Calculated properties

Calculations on orthorhombic Au3In (space group Pmmn, no. 59) with PET-OMAD-S (machine-learned potential) yield an average volume per atom of 17.8 Å3/atom. Experiment gives Au3In (Pmmn) a volume of 17.98 Å³/atom (diffraction).
With PBE+D3(BJ), we obtain for orthorhombic GaAl2PAs2 (space group Imm2, no. 44) an average volume per atom of 22.0 Å3/atom.